Compound & Symmetry & System & Functional & Remark & Result & expt. \\
\hline
Ag2SiSeS2 & Imm2 & - & r2SCAN+rVV10 & - & volume 22.1 Å³/atom & - \\
Ba3Rh4Zn4 & I-43m & (110) surface & r²SCAN & - & work function 2.42 eV & - \\
Mg$_2$ZnBN$_3$ & P6$_3$/mmc & - & r²SCAN & - & density 3.28 g/cm³; energy above competing phases 6 meV/atom; cohesive energy 4.50 eV/atom & - \\
hexagonal NdNi6Ge4 & P-6m2 & silicon interstitial defect (Si(i)) & r²SCAN & 4f moments left out & volume that one added Si atom takes up 19.4 Å³; change of the cell's net moment with one Si atom added 0.00 μB & - \\
rutile tin(IV) oxide & P4$_2$/mnm & - & r²SCAN & - & energy of formation -1.87 eV/atom & formation enthalpy = -580.8 kJ/mol (cassiterite, 298 K) \\
Bi$_2$AsS$_2$ & P$\bar{1}$ & - & G0W0 from r2SCAN (with r2SCAN's spin-orbit coupling added) & - & theoretical least direct gap by G0W0 with spin-orbit coupling 1.25 eV; theoretical excess of the least direct gap over the band gap by G0W0 with spin-orbit coupling 0.34 eV & - \\
NbRhSi & Pnma & - & r2SCAN+rVV10 & - & density 8.52 g/cm³; energy above competing phases -152 meV/atom; cohesive energy 6.75 eV/atom; states at Fermi level 0.19 per eV per atom & - \\
TlCuThSe3 & Cmcm & - & r²SCAN & - & volume 27.8 Å³/atom & volume = 26.79 Å³/atom (100 K, diffraction) \\
Co$_5$Ni & P$\bar{6}$2m & - & r2SCAN+rVV10 & - & volume 10.5 Å³/atom & - \\
thortveitite-type dicalcium diarsenate & C2/m & - & HSE & - & theoretical least direct gap 5.75 eV & - \\
Bi$_2$Se(0001) & P$\bar{3}$m1 & - & r2SCAN+rVV10 & - & surface energy 0.25 J/m2 & - \\
MgCd$_2$Te$_3$(010) & Cc & - & the study of adsorption in HSE06 (starting from r2SCAN+rVV10's structures) & - & adsorption energy of CO by HSE06 -0.36 eV & - \\
inverse spinel magnesium indate(001) & P4$_1$22 & against: GaN & HSE06, as a correction to r2SCAN & about 0.4 eV more on a face of like energy & ionisation energy by HSE06 7.10 eV; electron affinity by HSE06 4.04 eV & - \\
Zr$_2$Ni$_3$(131) & Fdd2 & no spin & r²SCAN & - & surface energy 2.03 J/m2 & - \\
La$_2$AlGe$_3$ & Imm2 & - & r²SCAN & - & bulk modulus 70 GPa & - \\
RbAlO2 & Fd-3m & - & HSE & - & theoretical band gap 5.14 eV & - \\
Nb$_3$C$_2$ & Fddd & - & r²SCAN & - & bulk modulus 236 GPa & - \\
Sc$_{12}$ZrAl$_3$(10$\bar{1}$1) & P$\bar{6}$m2 & - & RPBE & on the second side of (10−11), with the saddle 2.77 eV below the gas & barrier to splitting gaseous N2 in RPBE 0.00 eV & - \\
rocksalt zirconium(III) nitride & - & - & r²SCAN & - & density 7.25 g/cm³; energy above competing phases 16 meV/atom; cohesive energy 7.18 eV/atom; states at Fermi level 0.32 per eV per atom & density = 7.09 g/cm³ (cubic, 298 K), cohesive energy = 7.25 eV per atom (NaCl type) \\
cesium stannate (Cs$_2$SnO$_3$) & Cmcm & - & r²SCAN & - & bulk modulus 47 GPa & - \\
HfOsAs & F$\bar{4}$3m & - & r²SCAN & - & net moment 0.00 μB/atom & - \\
Au$_2$Ga & Cmc2$_1$ & - & r²SCAN & - & volume 17.2 Å³/atom & volume = 16.81 Å³/atom (diffraction) \\
Ga(NO2)(NO3)4 & C2 & - & r2SCAN+rVV10 & - & density 2.49 g/cm³; energy above competing phases -10 meV/atom; cohesive energy 3.81 eV/atom & - \\
ThFeAsN & P4/nmm & Na interstitial defect & r²SCAN & - & volume that one added Na atom takes up 13.6 Å³; change of the cell's net moment with one Na atom added 0.22 μB & - \\